Simulation summary

| Compound | Space group | Case | Theory | Result | measured |
|---|---|---|---|---|---|
| (100) AgGaS2 surface | Pmn21, #31 | film 5.8 angstroms in thickness | HSE06 hybrid DFT | E_vac − E_VBM 6.5 eV | - |
| Y2ScRh3 | - | film, in (010) orientation,, parent-cubic {110} orientation, thickness of about 14 Å, with replacement of the outermost rhodium by iridium | HSE06 hybrid DFT | computed band gap E_g 0.0 eV | - |
| (100) BaSrCdPBi surface | Cmc21, #36 | film 9.2 angstroms in thickness | r2SCAN meta-GGA | computed lowest direct bandgap 0.655 eV | - |
| inverse Heusler Fe2CoSi | F-43m, #216 | - | r2SCAN meta-GGA | length of lattice vector a 5.566 Å | a = 5.64 Å (polycrystal, 295 K, powder X-ray diffraction) |